Calculations on GeTiS₂Te₂ (space group P3̄m1) with BEEF-vdW yield a formation energy of -0.43 eV/atom.
With GGA-PBEsol, we obtain for Hf₆RhPb₂ (space group P6̄2m) (+2% uniaxial strain along [0001], other dimensions held) a density of states within about 0.2 eV of the Fermi level of 0.855 states/eV per atom and a uniaxial stress, positive in tension of 2.861 GPa.
Calculations on osmium(VIII) oxide (space group I4̄2m) (at 4 GPa) with HSE06+D3 yield an electron effective mass of 1.58 m_e.
Calculations on 1T-platinum(IV) sulfide (+2% biaxial strain in the (10-10) plane) with r2SCAN+D3(BJ) yield an electron effective mass of 0.32 m_e.
Calculations on MnAu₂Ag₆ (space group P1̄) with r²SCAN yield a formation energy of -0.07 eV/atom.
Calculations on AgCu8 (space group R-3) with DFT-LDA (remark: doubtful: it includes the strain energy of another functional's geometry) yield a formation energy of 0.06 eV/atom.
Calculations on CdMg4S2Se3 (space group I-4m2) with r²SCAN yield a bulk modulus of 55 GPa.
Calculations on Au₂InSn (space group P4/mmm) with HSE12s (remark: doubtful) yield a mean Fermi velocity of 11.26 10⁵ m/s.
Calculations on MgIn₂Se₂Te₂ (space group C2) (-3.6% biaxial strain in the (001) plane) with GGA-PBEsol yield an electron effective mass of 0.12 m_e.
Calculations on Na₂FeC₅N₆H₄O₃ (space group Pnnm) (-1% biaxial strain in the (001) plane) with r²SCAN yield a volume of 13.2 Å³/atom. As measured, unstrained Na2FeC5N6H4O3 (Pnnm) has a volume of 13.42 Å³/atom (11 K, diffraction).
With mBEEF, we obtain for SnGeSe2 (space group R-3m) (+3% uniaxial strain along [11-20]) an energy relative to the unstrained cell of 4.434 meV/atom and a uniaxial stress, positive in tension of 2.179 GPa.
With GGA-PBEsol, we obtain for ZrVN₂ (space group P3m1) (+2% biaxial strain in the (0001) plane) a density of states within about 0.4 eV of the Fermi level of 0.639 states/eV per atom and a mean in-plane stress, positive in tension of 6.568 GPa.
Calculations on MgLaYO₄ (space group Aem2) with MACE-MPA-0 (machine-learned potential) yield a volume of 13.4 Å³/atom.
With GGA-PBEsol, we obtain for ZrScFe₇ (space group Cm) a formation energy of -0.18 eV/atom.
Calculations on HfRh₅ (space group Cmmm) (-0.5% biaxial strain in the (001) plane) with HSE12s yield a volume of 14.3 Å³/atom.
Calculations on ZnGa₂GeO₆ (space group R3) (on the lattice of ZnIn2GeO6) with sX-LDA yield a calculated smallest direct gap of 3.461 eV.
Calculations on ordered Zr₀.₅Ti₀.₅Ta₆W (space group Fm3̄) (+1% uniaxial strain along [110]) with r²SCAN yield a density of states within about 0.4 eV of the Fermi level of 0.907 states/eV per atom, an energy relative to the unstrained cell of 0.778 meV/atom and a uniaxial stress, positive in tension of 1.369 GPa.
With GGA-PBEsol, we obtain for cubic perovskite rubidium lead trichloride (space group Pm3̄m) a volume of 35.2 Å³/atom.
With GGA-PBEsol, we obtain for SrPbHf₂O₆ (space group P4/mmm) a volume of 14.0 Å³/atom.
Calculations on fergusonite gadolinium niobate (+2% uniaxial strain along [010]) with PBE0 yield a magnetic moment of 1.17 μB/atom.
With PBEsol+DMFT, we obtain for CrPt7 (space group I4/mmm) (+3% uniaxial strain along [001]) a calculated band gap of 0.00 eV.
Calculations on Zn₂CrS₄ (space group Ama2) with HSE yield a largest spin moment on one atom of 2.555 μB.
With GGA-PBEsol, we obtain for WV₂CN₂ (space group I4/mmm) a bulk modulus of 355 GPa.
With MACE-MPA-0 (machine-learned potential), we obtain for MnPtNi₄ (space group C2/m) a formation energy of -0.13 eV/atom.
With PET-OMAD-S+D3(BJ) (machine-learned potential), we obtain for ordered GaTe₀.₁₂₅Se₀.₅S₀.₃₇₅ (space group P3m1) a formation energy of -0.54 eV/atom.
Calculations on HfPtVS6 (space group P312) with PBEsol+DMFT yield a largest lasting moment of a d shell in the paramagnet of 1.079 μB, a largest instantaneous moment of a d shell of 1.932 μB and a mass enhancement of the quasiparticles of 2.001.
With r²SCAN, we obtain for Ge4SnSTe4 (space group R-3m) (at 2 GPa) a calculated band gap of 0.00 eV.
Calculations on Zr₂ZnAl (space group P4/mmm) with DFT-LDA (remark: without LO-TO splitting) yield a highest zone-center phonon of 305 cm-1.
Calculations on Na₄HgP₂ (space group R3̄m) with r²SCAN yield a density of 3.239 g/cm³, a mean distance to the nearest neighbour of 2.687 Å, a lattice constant a of 4.966 Å, a lattice constant c of 25.52 Å and a mean distance from the Na site to its first shell of neighbours of 3.191 Å. Measurements on it find a = 5.008, c = 25.447 Å (diffraction).
With HISS, we obtain for Ti₂NiLi₅ (space group I4/mmm) a density of states within about 0.2 eV of the Fermi level of 0.521 states/eV per atom.
With SCAN, we obtain for RbGaHf₂O₆ (space group P4/mmm) a calculated band gap of 2.10 eV.
With mBEEF, we obtain for SrY₂Cl₈ (space group P4/mmm) a volume of 27.6 Å³/atom.